DFT-r2SCAN gives Cr₂HfN₅Ti₂ (R3m) (biaxial ε∥ = +2.4%, (0001) plane) a net magnetic moment of 0.53 μB per atom. TM gives Fe4Al3Ge (P4/mmm) a net magnetic moment of 0.21 μB per atom. In experiments on Pt3V (I4/mmm), the saturation moment per atom is 0.025 μB (4.2 K, high-field magnetization to 150 kOe). HISS gives D022 Pt₃V a net magnetic moment of 0.31 μB per atom. rSCAN predicts that Ca₃HfMn₂O₉ (P-3m1) has a net magnetic moment of 0.00 μB per atom. DFT-r2SCAN gives Fe₆GaIr (R-3m) a net magnetic moment of 2.17 μB per atom. DFT-r2SCAN predicts that Co₃Cu₅Pt₄ (P3m1) (ε_[11-20] = -0.75%, uniaxial) has a net magnetic moment of 0.51 μB per atom. WC predicts that MnPt₂Sc (P4/mmm) (biaxial ε∥ = -2.4%, (001) plane) has a net magnetic moment of 0.95 μB per atom. DFT (LDA) gives CoPt₄Ru₂Ti (P4/mmm) (remark: not the ground state) a net magnetic moment of 0.30 μB per atom. HISS predicts that In₃U (Pm-3m) (remark: not the ground state) has a net magnetic moment of 0.74 μB per atom. DFT (LDA) gives USbS (P4/nmm) a net magnetic moment of 0.82 μB per atom. DFT-PBEsol gives MnFeCo3Ni3 (Cccm) (-2% biaxial strain in the (001) plane) a net magnetic moment of 1.34 μB per atom. DFT-PBEsol predicts that Mn₃Pt (P-4m2) has a net magnetic moment of 0.00 μB per atom. PBEsol+U+SOC predicts that PrRbSe₂ (R-3m) (at 0.5 GPa) has a net magnetic moment of 0.48 μB per atom. DFT-PBEsol gives MnCu4ZnAlGa (P4/mmm) a net magnetic moment of 0.40 μB per atom. DFT-HSE06 predicts that HoIO₄Sb₂ (P4/mmm) has a net magnetic moment of 0.50 μB per atom. DFT-PBEsol gives VCoSi (P-62m) (on the lattice of MnCoSi) a net magnetic moment of 0.02 μB per atom. DFT-HSE06 predicts that CaCrCoC2 (I-4m2) (spins parallel) (remark: doubtful) has a net magnetic moment of 0.25 μB per atom. r2SCAN+rVV10 predicts that rutile NiO₂ has a net magnetic moment of 0.16 μB per atom. optB88-vdW gives CoNiCu (P3m1) (at 12 GPa) a net magnetic moment of 0.66 μB per atom. PBEsol+SOC predicts that CrO₆Sr₂Ta (I4/m) (remark: not the ground state) has a net magnetic moment of 0.30 μB per atom. WC predicts that Sc2FeCo3 (R-3m) has a net magnetic moment of 0.49 μB per atom. DFT-r2SCAN predicts that Cu₄Rh₅ (I4/mmm) (with the lattice vectors of Rh₅Pt₄) has a net magnetic moment of 0.59 μB per atom. BLYP predicts that ordered Hf₀.₂₅Zr₀.₇₅CoNiIn (P-43m) has a net magnetic moment of 0.21 μB per atom. When unstrained FeLaO3 (orthorhombic perovskite, Pnma) is measured, the saturation moment per atom is 0.0088 μB (single crystal, in a saturating field, weak ferromagnetic moment of canted antiferromagnet, bulk). DFT-PBEsol predicts that rhombohedral FeLaO₃ (R-3c) (uniaxially strained by +2% along [11-20], zero transverse strain) (remark: doubtful: the cells may differ in a second way, such as a distortion that only some of them made, so their differences needn't come from the stated change) has a net magnetic moment of 0.61 μB per atom. DFT (LDA) gives Fe3In (Pm-3n) a net magnetic moment of 1.76 μB per atom. DFT-HSE06 predicts that Cd₂Pb₃VZn (C2/m) (with the lattice vectors of VZnCd₂Ga₃) has a net magnetic moment of 0.36 μB per atom. DFT-PBEsol gives Ag₃Al₂CoCu₆ (Cm) a net magnetic moment of 0.13 μB per atom. MGGAC gives O₆TaTi₂ (P-31m) (ordering with P-31m symmetry, 67% of pairs unlike) a net magnetic moment of 0.11 μB per atom. MGGAC gives O₈SnV₃ (P2) (biaxial ε∥ = +1.5%, (100) plane) a net magnetic moment of 0.25 μB per atom. HSE06+D3(BJ) gives Pt₂SnTe₁₀V₂ (Cm) a net magnetic moment of 0.24 μB per atom. DFT-r2SCAN gives Al₃GaMn (Imma) a net magnetic moment of 0.29 μB per atom. SOGGA gives Tl2RuCl2Br4 (C2/m) (-2.25% biaxial strain in the (010) plane) a net magnetic moment of 0.22 μB per atom.